Computed values

Calculations on the (10-10) surface plane of 2H-SiC (d_slab = 10.6 Å, hydrogen termination) with LDA yield an excess energy per unit surface area vs. the bulk and free H2 molecules of -0.105 J/m². When Pb (Fm-3m) is measured, the mean surface energy is 0.56 J/m² (generally measured just below melting point). Calculations on the (0001) surface of hcp Pb [P63/mmc] (11.7 Å film) with PET-OMAD-S (machine-learned potential) yield a surface energy of 0.28 J/m². Measurements on Na3AsSe3 (P213) find a = 8.925 Å (single crystal, single-crystal X-ray diffraction). With PBEsol, we obtain for Na3AsSe3 [P213] a length of lattice vector a of 8.813 Å. With PBE, we obtain for As substituting for Ge in B20 CoGe [P213] (1 in 16) a ΔE_sub of 0.32 eV. Calculations on GaAgOS [Pmm2] with vdW-DF-cx (remark: doubtful) yield a density of states within about 0.4 eV of the Fermi energy of 0.113 states/eV per atom. With revPBE+D3(BJ), we obtain for ordered CdSe0.1S0.1Te0.8 [Pm] (remark: doubtful: it includes the strain energy of another functional's geometry) a ΔEf of -0.31 eV per atom. With PBE, we obtain for AlScYN3 [P3m1] a length of lattice vector a of 3.207 Å and a lattice constant c of 7.771 Å. In the lab, Li3Sb (hexagonal, P63/mmc) shows an electron affinity of 2.9 eV (n-type photocathode). With LDA, we obtain for the (11-20) surface plane of Li3Sb [P63/mmc] (11.4 Å slab) an electron affinity of 3.73 eV. With TPSS, we obtain for a neutral Si-on-Ge antisite (site 1 of 3) in Ge3Si3N8 [Pm] (28-atom cell) a calculated max. energy gap near EF of 3.587 eV and a calculated HOMO-LUMO energy gap ΔEHL of 3.587 eV. Calculations on the (0001) surface plane of C40 NbSi2 (8.8 Å slab) with LDA yield a density of states within about 0.2 eV of the Fermi energy of 0.798 states/eV per atom. With revPBE, we obtain for LaAu2Si2 [I4/mmm] a density of states within about 0.4 eV of the Fermi energy of 0.267 states/eV per atom. With PBE, we obtain for an As dopant on a Si site in ordered Ge0.75Si0.25 [P-4m2] (1 out of 8) a calculated HOMO-LUMO energy gap ΔEHL of 0.000 eV. With PET-MAD-S 1.6 (machine-learned potential), we obtain for the (0 0 1) surface plane of beta-WB [Cmcm] (7.8 Å slab) a surface energy of 3.58 J/m². In the lab, InN (P63mc) shows an electron affinity of 5.7 eV. With PBE, we obtain for the (11-20) surface plane of InN (5.4 Å slab) an electron affinity of 4.81 eV. With PET-OMat-S+D3(BJ) (machine-learned potential), we obtain for the (11-20) surface plane of wurtzite CdS [P63mc] (8.4 Å slab) a surface energy of 0.51 J/m². With PBEsol, we obtain for a Mg dopant on an Al site in delafossite AlCuO2 [R-3m] (doped at 1 in 7, biaxially strained by +0.8% in the (0001) plane) a length of lattice vector a of 2.874 Å, a lattice constant c of 16.86 Å, a mean dopant-site bond length (CN = 6) of 2.030 Å and a relative change in volume per atom of -0.131 %. Calculations on the (110) surface of Li2CaSi [P4/mmm] (5.0 Å film) with PBE yield a surface energy of 0.40 J/m². Calculations on the (1 1 1) surface plane of LiAu3 [Pm-3m] (4.6 Å slab) with r2SCAN+D3(BJ) yield a work function φ of 4.81 eV. In experiments on bulk ScCuO2 (3-layer polytype, R-3m), the optical gap is 3.88 eV (powder, UV-vis absorption spectra). Calculations on the (11-20) surface of 2H-ScCuO2 [P63/mmc] (8.0 Å film) with HSEsol yield a calculated minimum vertical band gap of 3.416 eV. With PBE, we obtain for the (11-20) surface plane of BiIn2 [P63/mmc] (8.3 Å slab) a mean nearest-neighbour (NN) spacing of 3.187 Å, a height difference between the highest and lowest nuclei in the film of 5.501 Å and a minimum distance between any two atoms of 3.018 Å. With r2SCAN, we obtain for ordered InAl0.5Ga0.5O3 [R3] a CBM effective mass of 0.26 mₑ. With LDA, we obtain for the (1 1 0) surface plane of Ni3Pd [Pmmm] (6.2 Å slab) (remark: doubtful: it includes the strain energy of another functional's geometry) a surface energy of 2.44 J/m². Calculations on YLuAsBi [R3m] with PET-OMAD-S (machine-learned potential) yield a single-crystal elastic constant C44 of 49.42 GPa, a Hill-averaged Poisson ratio of 0.299, an aggregate compressional wave velocity VP of 3.374 km/s, a shear sound speed (polycrystalline) of 1.805 km/s and a θD from the mean sound velocity of 201.9 K. Calculations on Ta6CN2 [P312] with PBE yield a ΔEf of -0.84 eV per atom.